Simulation summary

Cd3MgTe4 (P3m1) by HSE06 -> computed band gap 1.8 eV
AuLa2LiO2Te2 (P-4m2), biaxially strained by +1.5% in the (001) plane, cell otherwise fixed by HSE06 -> computed band gap 2.1 eV
rutile SnO2 (P42/mnm), +3.6% uniaxial strain along [001] by GW (G0W0@r2SCAN) -> computed band gap 2.6 eV; vs observed: unstrained SnO2 (P42/mnm): band gap = 3.6 eV (300 K, optical)
Cs3Rb3H3BrCl2 (Cm) by HSE06 -> computed band gap 4.1 eV
Zn5HgMg2Se8 (P3m1), under uniaxial strain of +3% in the [11-20] direction by DD-RSH-CAM -> computed band gap 2.0 eV
Cu7Ge (Fm-3m) by HISS+SOC -> computed band gap 0.0 eV
CuAuSc (Cmcm) by HSE03 -> computed band gap 0.0 eV
Y6In2GaP3 (C2/m) by r2SCAN-L -> computed band gap 0.0 eV